Simulation summary

formula & symmetry & case & functional & remark & result & experiment \\
\hline
tantalum disulfide (TaS2) & Cm, No. 8 & - & r²SCAN+D3(BJ) & - & volume per atom 19.2 A^3/atom & TaS2 (Fmm2): volume 35.06 Å³/atom (diffraction) \\
(010)-oriented AgSbSe surface & Pnma, No. 62 & 4.3 Å film & MS-B86bl & doubtful: it includes the strain energy of another functional's geometry & surface formation energy 0.20 J m-2 & - \\
(100)-oriented AuInTe2 surface & P21, No. 4 & 13.7 Å film & PET-MAD-S 1.6+D3(BJ) (machine-learned potential) & - & surface formation energy 0.24 J m-2 & - \\
CuP4 & P21/c & (010) surface, 7.3 Å film & MACE-MPA-0 (machine-learned potential) & - & surface formation energy 0.51 J m-2 & - \\
Hf3Ni2Ge3 & Cmcm, No. 63 & substitutional Zr impurity at the Hf site (ZrHf) (9-fold site), 8.33% Zr & optB86b-vdW & - & density of electronic states g(E) within roughly 0.4 eV on either side of the Fermi level 0.535 states/eV per atom & - \\
SnSSe & R3m, No. 160 & substitutional Te impurity at the Se site (TeSe) (site 2 of 2), 1 in 8 & r²SCAN+D3(BJ)-ATM & - & calculated largest energy gap near the Fermi level 0.432 eV; calculated E_LUMO − E_HOMO 0.432 eV & SnSSe (alloy, P-3m1): band gap 1.59 eV (nanostructure, diffuse reflectance) \\
Tl2ZrBr6 & R-3, No. 148 & freestanding sheet, 1 layer & DFT (LDA) & - & E_vac − E_CBM 4.33 eV & - \\
ZrMo3S8 & Imm2, No. 44 & - & r²SCAN+D3(BJ) & - & density of electronic states g(E) within roughly 0.4 eV on either side of the Fermi level 0.263 states/eV per atom & - \\
SrCa3Ir2Rh6 & R3m, No. 160 & - & PET-OMAD-S (machine-learned potential) & - & volume per atom 17.6 A^3/atom & - \\
CaCuBi & - & (110) slab, about 9 Å thick, with Sr for the outermost Ca & DFT (LDA) & - & E_vac − E_CBM 2.39 eV & - \\
Sc2MnNiO6 & P21/c, No. 14 & neutral Mn vacancy defect (VMn), 40-atom cell, from the pure elements & r²SCAN+rVV10 & not the ground state; doubtful: it includes the strain energy of another functional's geometry & ΔE_f 7.36 eV & - \\
Zr3US4Se4 & Pm, No. 6 & - & DFT-PBEsol & - & net spin moment 0.15 Bohr magnetons per atom & - \\
(110)-oriented Pd2Ni surface & Immm, No. 71 & 10.8 Å film & WC & - & vacuum work function 5.16 eV & - \\
ZrTiSn & P-62m & (10-10) surface, 12.9 Å film & r²SCAN+SOC & - & vacuum work function 3.79 eV & - \\
CrAu2 & I4/mmm, No. 139 & neutral Au antisite on the Cr site (AuCr), 24-atom cell, Au-rich & OFR2 & doubtful: it includes the strain energy of another functional's geometry & ΔE_f 0.16 eV & - \\
Ca6Cu2N4SO & I4/mmm, No. 139 & - & r²SCAN+rVV10 & - & density of electronic states g(E) within roughly 0.4 eV on either side of the Fermi level 0.470 states/eV per atom & - \\
ScHfCo2 & P4/mmm & (110) surface, 8.8 Å film & DFT-HSE06 & - & density of electronic states g(E) within roughly 0.2 eV on either side of the Fermi level 0.360 states/eV per atom; spin polarization near E_F 22.76 %; maximum site-projected spin moment 1.656 μB & - \\
CaGe2O5 & P-1 & Cu substituting for Ge (site 3 of 3), 1 in 8 & DD-RSH-CAM & doubtful & calculated largest energy gap near the Fermi level 3.284 eV & - \\
IrAsSe & P213 & - & MACE-MPA-0 (machine-learned potential) & - & formation energy -0.51 eV per atom & - \\
TaNiGa & P-6m2 & (11-20) surface, 4.1 Å film & PET-OMat-S (machine-learned potential) & - & surface formation energy 1.80 J m-2 & - \\
(100)-oriented LaCoSb2 surface & P4/nmm, No. 129 & 4.3 Å film & WC & doubtful: the gap is so narrow that the bands may be crossed or inverted & calculated E_g (direct) 0.111 eV & - \\
AlNbO4 & C2/c & neutral Nb-on-Al antisite, 24-atom cell & MS1 & - & total magnetic moment per cell 2 μB; maximum site-projected spin moment 0.531 μB & - \\
InCr4CoSe8 & I-4m2, No. 119 & substitutional Br impurity at the Se site (BrSe) (next to 3 Cr and 1 In), 1 in 16 & DFT-r2SCAN & doubtful: it includes the strain energy of another functional's geometry & substitution energy E_sub 0.36 eV & - \\
Ru2IrCo2 & R3m, No. 160 & substitutional Au impurity at the Co site (AuCo) (next to 6 Co and 6 Ru), 25% Au & DFT (LDA) & doubtful & total magnetic moment per cell 2.541 μB & - \\